Computed values

At the Boltzmann equation in r2SCAN+rVV10 level, tetragonal Ag<sub>2</sub>AlGaTe<sub>4</sub> (space group I-4, No. 82) shows a relative coherence contribution to the lattice thermal conductivity at room temperature (BTE, r2SCAN) of 5.16 %, a κ<sub>L</sub> anisotropy (max/min) at room temperature from the r²SCAN phonon BTE of 1.11, a r2SCAN BTE phonon thermal conductivity κ<sub>ph</sub> in the direction of poorest heat conduction at room temperature of 1.45 W m⁻¹ K⁻¹, an average phonon broadening relative to mode frequency at room temperature from the BTE with the r2SCAN functional of 2.89 % and a r²SCAN+rVV10 κ<sub>l</sub>,avg at room temperature of 1.55 W m⁻¹ K⁻¹. At the Boltzmann equation in r2SCAN level, orthorhombic AsPrTe (space group Pnma, No. 62) shows a relative coherence contribution to the lattice thermal conductivity at room temperature (BTE, r2SCAN) of 2.53 %, a κ<sub>L</sub> anisotropy (max/min) at room temperature from the r²SCAN phonon BTE of 1.91, a r2SCAN BTE phonon thermal conductivity κ<sub>ph</sub> in the direction of poorest heat conduction at room temperature of 3.33 W m⁻¹ K⁻¹, a mean relative phonon linewidth at room temperature (r2SCAN) of 0.9 % and a κ<sub>l</sub>,avg at room temperature (r²SCAN) of 4.68 W m⁻¹ K⁻¹. According to Boltzmann equation in r2SCAN, rhombohedral La<sub>6</sub>O<sub>12</sub>W (space group R-3, No. 148) has a relative coherence contribution to the lattice thermal conductivity at room temperature (BTE, r2SCAN) of 12.09 %, a κ<sub>L</sub> anisotropy (max/min) at room temperature from the r²SCAN phonon BTE of 1.23, a r2SCAN BTE phonon thermal conductivity κ<sub>ph</sub> in the direction of poorest heat conduction at room temperature of 3.25 W m⁻¹ K⁻¹, an average phonon broadening relative to mode frequency at room temperature from the BTE with the r2SCAN functional of 2.78 % and a direction-averaged lattice contribution to the thermal conductivity at room temperature from Boltzmann transport theory at the r2SCAN level of 3.50 W m⁻¹ K⁻¹. According to Boltzmann equation in r2SCAN, trigonal GaGeO<sub>3</sub> (space group P-31m, No. 162) has a relative coherence contribution to the lattice thermal conductivity at room temperature (BTE, r2SCAN) of 1.58 %, a κ<sub>L</sub> anisotropy (max/min) at room temperature from the r²SCAN phonon BTE of 1.49, a r2SCAN phonon thermal conductivity κ<sub>ph</sub> in the direction of poorest heat conduction at room temperature of 20.09 W m⁻¹ K⁻¹, an average phonon broadening relative to mode frequency at room temperature from the BTE with the r2SCAN functional of 1.28 % and a direction-averaged lattice contribution to the thermal conductivity at room temperature from Boltzmann transport theory at the r2SCAN level of 26.68 W m⁻¹ K⁻¹. At the Boltzmann equation in r2SCAN level, trigonal CaMg<sub>2</sub>Sb<sub>2</sub> (space group P-3m1, No. 164) shows a relative coherence contribution to the lattice thermal conductivity at room temperature (BTE, r2SCAN) of 1.23 %, a κ<sub>L</sub> anisotropy (max/min) at room temperature from the r²SCAN phonon BTE of 1.16, a r2SCAN BTE phonon thermal conductivity κ<sub>ph</sub> in the direction of poorest heat conduction at room temperature of 4.80 W m⁻¹ K⁻¹, a mean relative phonon linewidth at room temperature (r2SCAN) of 1.4 % and a direction-averaged lattice contribution to the thermal conductivity at room temperature from Boltzmann transport theory at the r2SCAN level of 5.29 W m⁻¹ K⁻¹. Experiment gives CaMg2Sb2 (P-3m1) a thermal conductivity of 4.55 W/(m K) (polycrystal, 295 K, laser flash). According to Boltzmann equation in r2SCAN, YCu2Te3 (space group C2/m) has a relative coherence contribution to the lattice thermal conductivity at room temperature (BTE, r2SCAN) of 6.42 % and an average phonon broadening relative to mode frequency at room temperature from the BTE with the r2SCAN functional of 2.61 %. According to Boltzmann equation in r2SCAN, monoclinic NOS<sub>2</sub>Y<sub>3</sub> (space group C2/m, No. 12) has a relative coherence contribution to the lattice thermal conductivity at room temperature (BTE, r2SCAN) of 2.48 %, a κ<sub>L</sub> anisotropy (max/min) at room temperature from the r²SCAN phonon BTE of 2.14, a r2SCAN phonon thermal conductivity κ<sub>ph</sub> in the direction of poorest heat conduction at room temperature of 5.21 W m⁻¹ K⁻¹, an average phonon broadening relative to mode frequency at room temperature from the BTE with the r2SCAN functional of 1.07 % and a direction-averaged lattice contribution to the thermal conductivity at room temperature from Boltzmann transport theory at the r2SCAN level of 7.67 W m⁻¹ K⁻¹. According to Boltzmann equation in r2SCAN+rVV10, rhombohedral F<sub>6</sub>MnSn (space group R-3, No. 148) has a relative coherence contribution to the lattice thermal conductivity at room temperature (BTE, r2SCAN) of 8.49 % and an average phonon broadening relative to mode frequency at room temperature from the BTE with the r2SCAN functional of 3.59 %. According to Boltzmann equation in r2SCAN, monoclinic Al<sub>2</sub>Se<sub>3</sub> (space group Cc, No. 9) has a relative coherence contribution to the lattice thermal conductivity at room temperature (BTE, r2SCAN) of 1.59 %, a κ<sub>L</sub> anisotropy (max/min) at room temperature from the r²SCAN phonon BTE of 1.65, a r2SCAN BTE phonon thermal conductivity κ<sub>ph</sub> in the direction of poorest heat conduction at room temperature of 4.20 W m⁻¹ K⁻¹, an average phonon broadening relative to mode frequency at room temperature from the BTE with the r2SCAN functional of 0.95 %, a direction-averaged lattice contribution to the thermal conductivity at room temperature from Boltzmann transport theory at the r2SCAN level of 5.19 W m⁻¹ K⁻¹ and a r2SCAN orientationally averaged lattice thermal conductivity κ<sub>lat</sub> for 20 nm grains at room temperature of 1.64 W m⁻¹ K⁻¹. According to Boltzmann equation in r2SCAN+rVV10, trigonal SnTe<sub>2</sub> (space group P-3m1, No. 164) (remark: relaxed again to a c axis 13% longer than its try's) has a relative coherence contribution to the lattice thermal conductivity at room temperature (BTE, r2SCAN) of 2.82 % and an average phonon broadening relative to mode frequency at room temperature from the BTE with the r2SCAN functional of 3.14 %. At the Boltzmann equation in r2SCAN level, orthorhombic MgN<sub>2</sub>Si shows a relative coherence contribution to the lattice thermal conductivity at room temperature (BTE, r2SCAN) of 0.53 %, a κ<sub>L</sub> anisotropy (max/min) at room temperature from the r²SCAN phonon BTE of 1.13, a r2SCAN BTE phonon thermal conductivity κ<sub>ph</sub> in the direction of poorest heat conduction at room temperature of 53.70 W m⁻¹ K⁻¹, an average phonon broadening relative to mode frequency at room temperature from the BTE with the r2SCAN functional of 0.41 %, a direction-averaged lattice contribution to the thermal conductivity at room temperature from Boltzmann transport theory at the r2SCAN level of 58.37 W m⁻¹ K⁻¹ and a r2SCAN orientationally averaged lattice thermal conductivity κ<sub>lat</sub> for 20 nm grains at room temperature of 10.39 W m⁻¹ K⁻¹. In experiments on it, the thermal conductivity is 23 W/(m K) (polycrystal, 300 K). According to Boltzmann equation in r2SCAN, monoclinic BK<sub>3</sub>P<sub>2</sub> (space group C2/c, No. 15) has a relative coherence contribution to the lattice thermal conductivity at room temperature (BTE, r2SCAN) of 27.26 %, a κ<sub>L</sub> anisotropy (max/min) at room temperature from the r²SCAN phonon BTE of 1.60, a r2SCAN BTE phonon thermal conductivity κ<sub>ph</sub> in the direction of poorest heat conduction at room temperature of 0.74 W m⁻¹ K⁻¹, an average phonon broadening relative to mode frequency at room temperature from the BTE with the r2SCAN functional of 5.57 % and a κ<sub>l</sub>,avg at room temperature (r²SCAN) of 0.947 W m⁻¹ K⁻¹. At the Boltzmann equation in r2SCAN level, HfTi2N4 (space group Cmcm) shows a relative coherence contribution to the lattice thermal conductivity at room temperature (BTE, r2SCAN) of 8.17 % and an average phonon broadening relative to mode frequency at room temperature from the BTE with the r2SCAN functional of 3.21 %. According to Boltzmann equation in r2SCAN, rhombohedral CdSTeZn (space group R3m, No. 160) has a relative coherence contribution to the lattice thermal conductivity at room temperature (BTE, r2SCAN) of 0.50 %, a κ<sub>L</sub> anisotropy (max/min) at room temperature from the r²SCAN phonon BTE of 1.35, a r2SCAN BTE phonon thermal conductivity κ<sub>ph</sub> in the direction of poorest heat conduction at room temperature of 8.34 W m⁻¹ K⁻¹, an average phonon broadening relative to mode frequency at room temperature from the BTE with the r2SCAN functional of 1.07 % and a κ<sub>l</sub>,avg at room temperature (r²SCAN) of 10.26 W m⁻¹ K⁻¹. According to Boltzmann equation in r2SCAN+rVV10, rhombohedral AlCdSbSe (space group R3m, No. 160) has a relative coherence contribution to the lattice thermal conductivity at room temperature (BTE, r2SCAN) of 1.00 %, a κ<sub>L</sub> anisotropy (max/min) at room temperature from the r²SCAN phonon BTE of 1.21, a r2SCAN BTE phonon thermal conductivity κ<sub>ph</sub> in the direction of poorest heat conduction at room temperature of 7.72 W m⁻¹ K⁻¹, an average phonon broadening relative to mode frequency at room temperature from the BTE with the r2SCAN functional of 1.10 % and a direction-averaged lattice contribution to the thermal conductivity at room temperature from Boltzmann transport theory at the r2SCAN level of 8.82 W m⁻¹ K⁻¹. According to Boltzmann equation in r2SCAN, chalcopyrite ZnGeP2 (space group I-42d) has a relative coherence contribution to the lattice thermal conductivity at room temperature (BTE, r2SCAN) of 0.50 %, a κ<sub>ph</sub> anisotropy (most conductive over least conductive direction) at room temperature in r2SCAN of 1, a r2SCAN phonon thermal conductivity κ<sub>ph</sub> in the direction of poorest heat conduction at room temperature of 41.52 W m⁻¹ K⁻¹, a mean relative phonon linewidth at room temperature (r2SCAN) of 0.7 % and a direction-averaged lattice contribution to the thermal conductivity at room temperature from Boltzmann transport theory at the r2SCAN level of 41.57 W m⁻¹ K⁻¹. When it is measured, the thermal conductivity is 36 W/(m K) (chalcopyrite, single crystal). At the Boltzmann equation in r2SCAN level, monoclinic Al<sub>2</sub>BrGaK<sub>4</sub>O<sub>12</sub>Si<sub>3</sub> (space group Cc, No. 9) shows a relative coherence contribution to the lattice thermal conductivity at room temperature (BTE, r2SCAN) of 38.23 % and a mean relative phonon linewidth at room temperature (r2SCAN) of 3.5 %. At the Boltzmann equation in r2SCAN+rVV10 level, monoclinic P<sub>2</sub>Se<sub>6</sub>Sr<sub>2</sub> (space group P2<sub>1</sub>/c, No. 14) shows a relative coherence contribution to the lattice thermal conductivity at room temperature (BTE, r2SCAN) of 10.90 %, a κ<sub>L</sub> anisotropy (max/min) at room temperature from the r²SCAN phonon BTE of 1.31, a r2SCAN BTE phonon thermal conductivity κ<sub>ph</sub> in the direction of poorest heat conduction at room temperature of 1.20 W m⁻¹ K⁻¹, an average phonon broadening relative to mode frequency at room temperature from the BTE with the r2SCAN functional of 1.84 % and a r²SCAN+rVV10 κ<sub>l</sub>,avg at room temperature of 1.33 W m⁻¹ K⁻¹. At the Boltzmann equation in r2SCAN level, orthorhombic CrO<sub>4</sub>Zn (space group Cmcm, No. 63) shows a relative coherence contribution to the lattice thermal conductivity at room temperature (BTE, r2SCAN) of 7.68 %, a κ<sub>L</sub> anisotropy (max/min) at room temperature from the r²SCAN phonon BTE of 1.64, a r2SCAN phonon thermal conductivity κ<sub>ph</sub> in the direction of poorest heat conduction at room temperature of 3.68 W m⁻¹ K⁻¹, an average phonon broadening relative to mode frequency at room temperature from the BTE with the r2SCAN functional of 3.08 % and a direction-averaged lattice contribution to the thermal conductivity at room temperature from Boltzmann transport theory at the r2SCAN level of 4.55 W m⁻¹ K⁻¹. According to Boltzmann equation in r2SCAN+rVV10, rhombohedral Ge<sub>5</sub>Te<sub>6</sub> (space group R-3m, No. 166) has a relative coherence contribution to the lattice thermal conductivity at room temperature (BTE, r2SCAN) of 16.90 % and an average frequency-normalised phonon broadening at room temperature from r2SCAN including dispersion interactions of 2.5 %. At the Boltzmann equation in r2SCAN+rVV10 level, tetragonal Cd<sub>4</sub>MgSe<sub>5</sub> (space group I-4, No. 82) shows a relative coherence contribution to the lattice thermal conductivity at room temperature (BTE, r2SCAN) of 2.55 %, a κ<sub>L</sub> anisotropy (max/min) at room temperature from the r²SCAN phonon BTE of 1.19, a r2SCAN BTE phonon thermal conductivity κ<sub>ph</sub> in the direction of poorest heat conduction at room temperature of 3.78 W m⁻¹ K⁻¹, an average phonon broadening relative to mode frequency at room temperature from the BTE with the r2SCAN functional of 2.10 % and a direction-averaged lattice contribution to the thermal conductivity at room temperature from Boltzmann transport theory at the r2SCAN level of 4.26 W m⁻¹ K⁻¹. At the Boltzmann equation in r2SCAN level, orthorhombic Mg<sub>3</sub>N<sub>4</sub>W (space group Pmn2<sub>1</sub>, No. 31) shows a relative coherence contribution to the lattice thermal conductivity at room temperature (BTE, r2SCAN) of 0.63 %, a κ<sub>L</sub> anisotropy (max/min) at room temperature from the r²SCAN phonon BTE of 1.32, a r2SCAN phonon thermal conductivity κ<sub>ph</sub> in the direction of poorest heat conduction at room temperature of 31.7 W m⁻¹ K⁻¹, an average phonon broadening relative to mode frequency at room temperature from the BTE with the r2SCAN functional of 0.66 % and a direction-averaged lattice contribution to the thermal conductivity at room temperature from Boltzmann transport theory at the r2SCAN level of 37.40 W m⁻¹ K⁻¹. According to Boltzmann equation in r2SCAN, dolomite-type B<sub>2</sub>MgO<sub>6</sub>Sn has a relative coherence contribution to the lattice thermal conductivity at room temperature (BTE, r2SCAN) of 1.57 %, a κ<sub>L</sub> anisotropy (max/min) at room temperature from the r²SCAN phonon BTE of 1.45, a r2SCAN BTE phonon thermal conductivity κ<sub>ph</sub> in the direction of poorest heat conduction at room temperature of 12.16 W m⁻¹ K⁻¹, an average phonon broadening relative to mode frequency at room temperature from the BTE with the r2SCAN functional of 0.78 % and a κ<sub>l</sub>,avg at room temperature (r²SCAN) of 15.8 W m⁻¹ K⁻¹. According to Boltzmann equation in r2SCAN, GeSi7 (space group P-43m) has a relative coherence contribution to the lattice thermal conductivity at room temperature (BTE, r2SCAN) of 0.37 %, a κ<sub>L</sub> anisotropy (max/min) at room temperature from the r²SCAN phonon BTE of 1.00, a r2SCAN BTE phonon thermal conductivity κ<sub>ph</sub> in the direction of poorest heat conduction at room temperature of 68.61 W m⁻¹ K⁻¹, an average phonon broadening relative to mode frequency at room temperature from the BTE with the r2SCAN functional of 0.30 % and a direction-averaged lattice contribution to the thermal conductivity at room temperature from Boltzmann transport theory at the r2SCAN level of 68.61 W m⁻¹ K⁻¹. According to Boltzmann equation in r2SCAN, orthorhombic Ba<sub>2</sub>In<sub>2</sub>O<sub>5</sub> has a relative coherence contribution to the lattice thermal conductivity at room temperature (BTE, r2SCAN) of 13.35 %, a κ<sub>L</sub> anisotropy (max/min) at room temperature from the r²SCAN phonon BTE of 1.12, a r2SCAN BTE phonon thermal conductivity κ<sub>ph</sub> in the direction of poorest heat conduction at room temperature of 2.63 W m⁻¹ K⁻¹, an average phonon broadening relative to mode frequency at room temperature from the BTE with the r2SCAN functional of 3.32 % and a direction-averaged lattice contribution to the thermal conductivity at room temperature from Boltzmann transport theory at the r2SCAN level of 2.76 W m⁻¹ K⁻¹. At the Boltzmann equation in r2SCAN level, tetragonal As<sub>4</sub>BeMgSi<sub>2</sub> (space group I-4, No. 82) shows a relative coherence contribution to the lattice thermal conductivity at room temperature (BTE, r2SCAN) of 0.31 %, a κ<sub>L</sub> anisotropy (max/min) at room temperature from the r²SCAN phonon BTE of 1.01, a r2SCAN BTE phonon thermal conductivity κ<sub>ph</sub> in the direction of poorest heat conduction at room temperature of 30.51 W m⁻¹ K⁻¹, an average phonon broadening relative to mode frequency at room temperature from the BTE with the r2SCAN functional of 0.42 %, a direction-averaged lattice contribution to the thermal conductivity at room temperature from Boltzmann transport theory at the r2SCAN level of 30.61 W m⁻¹ K⁻¹ and a r2SCAN orientationally averaged lattice thermal conductivity κ<sub>lat</sub> for 20 nm grains at room temperature of 4.83 W m⁻¹ K⁻¹. According to Boltzmann equation in r2SCAN, monoclinic Al<sub>2</sub>Ge<sub>2</sub>O<sub>7</sub> (space group C2/c, No. 15) has a relative coherence contribution to the lattice thermal conductivity at room temperature (BTE, r2SCAN) of 4.60 %, a κ<sub>L</sub> anisotropy (max/min) at room temperature from the r²SCAN phonon BTE of 1.07, a r2SCAN BTE phonon thermal conductivity κ<sub>ph</sub> in the direction of poorest heat conduction at room temperature of 11.63 W m⁻¹ K⁻¹, an average phonon broadening relative to mode frequency at room temperature from the BTE with the r2SCAN functional of 1.26 % and a κ<sub>l</sub>,avg at room temperature (r²SCAN) of 12.09 W m⁻¹ K⁻¹. At the Boltzmann equation in r2SCAN+rVV10 level, rhombohedral InSnTe (space group R-3m, No. 166) shows a relative coherence contribution to the lattice thermal conductivity at room temperature (BTE, r2SCAN) of 0.78 % and a mean relative phonon linewidth at room temperature (r2SCAN) of 1.2 %. According to Boltzmann equation in r2SCAN, orthorhombic BiGaO<sub>3</sub> (space group Pcca, No. 54) has a relative coherence contribution to the lattice thermal conductivity at room temperature (BTE, r2SCAN) of 15.50 %, a κ<sub>L</sub> anisotropy (max/min) at room temperature from the r²SCAN phonon BTE of 2.13, a r2SCAN BTE phonon thermal conductivity κ<sub>ph</sub> in the direction of poorest heat conduction at room temperature of 1.88 W m⁻¹ K⁻¹, an average phonon broadening relative to mode frequency at room temperature from the BTE with the r2SCAN functional of 2.81 % and a κ<sub>l</sub>,avg at room temperature (r²SCAN) of 2.98 W m⁻¹ K⁻¹. At the Boltzmann equation in r2SCAN level, cubic HgIn<sub>2</sub>S<sub>4</sub> (space group Fd-3m, No. 227) shows a relative coherence contribution to the lattice thermal conductivity at room temperature (BTE, r2SCAN) of 17.25 %, a κ<sub>L</sub> anisotropy (max/min) at room temperature from the r²SCAN phonon BTE of 1.00, a r2SCAN BTE phonon thermal conductivity κ<sub>ph</sub> in the direction of poorest heat conduction at room temperature of 1.59 W m⁻¹ K⁻¹, an average phonon broadening relative to mode frequency at room temperature from the BTE with the r2SCAN functional of 3.86 % and a κ<sub>l</sub>,avg at room temperature (r²SCAN) of 1.59 W m⁻¹ K⁻¹. According to Boltzmann equation in r2SCAN+rVV10, tetragonal Ga<sub>2</sub>GeSe (space group I-42d, No. 122) has a relative coherence contribution to the lattice thermal conductivity at room temperature (BTE, r2SCAN) of 2.00 %, a κ<sub>L</sub> anisotropy (max/min) at room temperature from the r²SCAN phonon BTE of 1.05, a r2SCAN BTE phonon thermal conductivity κ<sub>ph</sub> in the direction of poorest heat conduction at room temperature of 10.31 W m⁻¹ K⁻¹, an average phonon broadening relative to mode frequency at room temperature from the BTE with the r2SCAN functional of 1.10 % and a r²SCAN+rVV10 κ<sub>l</sub>,avg at room temperature of 10.65 W m⁻¹ K⁻¹. According to Boltzmann equation in r2SCAN, tetragonal CdS<sub>2</sub>Zn (space group P-4m2, No. 115) has a relative coherence contribution to the lattice thermal conductivity at room temperature (BTE, r2SCAN) of 0.44 %, a κ<sub>L</sub> anisotropy (max/min) at room temperature from the r²SCAN phonon BTE of 1.09, a r2SCAN BTE phonon thermal conductivity κ<sub>ph</sub> in the direction of poorest heat conduction at room temperature of 13.16 W m⁻¹ K⁻¹, an average phonon broadening relative to mode frequency at room temperature from the BTE with the r2SCAN functional of 1.11 %, a direction-averaged lattice contribution to the thermal conductivity at room temperature from Boltzmann transport theory at the r2SCAN level of 13.94 W m⁻¹ K⁻¹ and a r2SCAN orientationally averaged lattice thermal conductivity κ<sub>lat</sub> for 20 nm grains at room temperature of 2.97 W m⁻¹ K⁻¹.